DFT results

r2SCAN+U gives orthorhombic lanthanum molybdenum oxide (La$_2$Mo$_2$O$_7$) [Pnnm] a B$_0$ of 136 GPa. r2SCAN+rVV10 gives triclinic Zn$_6$Sn$_5$SiSb$_3$As$_9$ [P1] (no spin) a volume per atom of 26 Å³/atom. r2SCAN gives Heusler Co$_2$VAl a max. atomic moment of 1.12 Bohr magnetons, a spontaneous magnetization of 0.50 T, an absolute spin polarisation at the Fermi level of 100 % and an energy advantage of parallel spin alignment over the best alternative arrangement of 98 meV per magnetic atom. Experimentally, it has an ordered moment of 0.92 μB (for Co) and a saturation moment per atom of 0.412 μB (L2_1/B2, partial B2 disorder). r2SCAN+rVV10 predicts that tetragonal nickel manganese fluoride (NiMnF$_8$) [P-42$_1$m] has a volume per atom of 11 Å³/atom. HSE06 predicts that monoclinic ZrTe$_2$O$_8$ [C2/c] has a computed bandgap of 3.0 eV. LDA gives a (0001)-oriented surface of trigonal silver tantalum nitride (Ag$_2$Ta$_6$N$_5$) [P-3m1] a specific surface energy of 1.3 J/m^2. r2SCAN predicts that cubic ordered Zr$_{0.25}$Ti$_{0.75}$Ru [Im-3m] has a volume per atom of 15 Å³/atom. r2SCAN+rVV10 predicts that tetragonal CdSiTe$_3$ [P4$_2$/mnm] has a magnetization M of 0.0 μB per atom. r2SCAN gives cubic titanium niobium nitride (Ti$_3$NbN$_4$) [Pm-3m] a ΔE$_f$ of -1.7 eV/atom. r2SCAN+rVV10 predicts that tetragonal cesium magnesium telluride (Cs$_2$MgTe$_2$) [P-4m2] has a B$_0$ of 21 GPa. r2SCAN gives a (111)-oriented surface of tetragonal KPtGa$_6$ intermetallic [P4/mmm] a specific surface energy of 0.9 J/m^2. r2SCAN+U gives cubic magnesium vanadium oxide (Mg$_3$VO$_4$) [Pm-3m] an energy advantage of parallel spin alignment over the best alternative arrangement of -107 meV per magnetic atom. r2SCAN0 predicts that trigonal barium calcium mercury bromide (Ba$_7$Ca$_{16}$HgBr$_{48}$) [P-31m] has a ρ$_{calc}$ of 3.61 g/cm3 and a signed distance to the hull of all other phases (positive above) of 34 meV/atom. r2SCANh predicts that Mg15NiSn16P32 [P-4] (remark: the magnetic order is undecided) has a max. atomic moment of 1.18 Bohr magnetons and a spontaneous magnetization of 0.01 T. r2SCAN+rVV10 predicts that a (011)-oriented surface of triclinic CuC$_{12}$As$_4$N$_{12}$F$_{31}$ [P1] (remark: perhaps lowered by a distortion) has a specific surface energy of 0.2 J/m^2. r2SCAN gives interstitial H in rhombohedral CaSmAlSiO$_6$ [R3] (remark: 4f moments left out) a H binding energy (one added atom) of -3.87 eV, a lattice volume expansion due to a single hydrogen interstitial of 4.4 Å3 and a net spin moment change of the simulation cell after inserting one hydrogen atom of 1 Bohr magnetons. r2SCAN predicts that a (010)-oriented surface of orthorhombic cobalt boride (CoB) [Pnma] (slab: large) has an E$_{ads}$ of H$_2$O (r2SCAN) of -0.56 eV. r2SCAN+rVV10 gives a (10-1)-oriented surface of triclinic EuMgHg$_{10}$Se$_4$S$_8$ [P1] a specific surface energy of 0.4 J/m^2. r2SCAN gives rhombohedral lanthanum titanium oxide (La$_4$Ti$_3$O$_{12}$) [R-3] a magnetization M of 0.0 μB per atom. r2SCAN+rVV10 gives tetragonal HgCdSnGeAs$_4$ [I-4] a ΔE$_f$ of 0.0 eV/atom. r2SCAN gives a (11-20)-oriented surface of hexagonal BaZnSiO$_4$ [P6$_3$] a specific surface energy of 1.1 J/m^2. r2SCAN gives trigonal Zr$_3$TaC$_3$Bi$_2$ [P3m1] a ρ$_{calc}$ of 9.27 g/cm3, a signed distance to the hull of all other phases (positive above) of 28 meV/atom, a cohesive energy E$_c$ of 6.57 eV/atom and a DOS(E$_F$) of 0.30 per eV per atom. r2SCAN+rVV10 gives monoclinic Si$_{24}$O$_{47}$ [P2] a ρ$_{calc}$ of 2.34 g/cm3, a signed distance to the hull of all other phases (positive above) of 50 meV/atom and a cohesive energy E$_c$ of 6.50 eV/atom. r2SCANh gives monoclinic strontium mercury tin oxide (Sr$_{15}$HgSn$_8$O$_{32}$) [Pm] a ΔE$_f$ of -2.5 eV/atom. r2SCAN predicts that rhombohedral MnSi$_{62}$S [R3m] has a ρ$_{calc}$ of 2.35 g/cm3, a signed distance to the hull of all other phases (positive above) of 58 meV/atom and a cohesive energy E$_c$ of 4.60 eV/atom. r2SCAN gives orthorhombic LaP$_3$O$_9$ [C222$_1$] an elastic shear modulus of 26 GPa and a tensile modulus of 70 GPa. r2SCAN+rVV10 predicts that trigonal platinum telluride (Pt$_{13}$Te$_{23}$) [P31m] has a ΔE$_f$ of -0.4 eV/atom. r2SCAN gives trigonal Mg$_9$W$_{12}$(OH)$_2$S$_{24}$I$_4$Cl$_{12}$ [P3] a ρ$_{calc}$ of 4.63 g/cm3, a signed distance to the hull of all other phases (positive above) of 24 meV/atom and a cohesive energy E$_c$ of 4.62 eV/atom. RPBE gives the (001) surface of Mn10RhPd33I2 [Amm2] an adsorption energy of atomic hydrogen at the GGA-RPBE level of 0.07 eV, a CO adsorption energy (RPBE) of -0.02 eV and a ΔE_H* − ΔE_CO* from RPBE of 0.09 eV. HSE06 gives orthorhombic Ge$_3$SeS$_2$ [Pnma] a computed bandgap of 0.2 eV. B3LYP predicts that triclinic Cu$_{15}$Si$_8$O$_{24}$I [P1] has a volume per atom of 14 Å³/atom. HSE06 gives triclinic indium gallium aluminum arsenide (In$_2$Ga$_3$AlAs$_6$) [P1] a computed bandgap of 1.3 eV.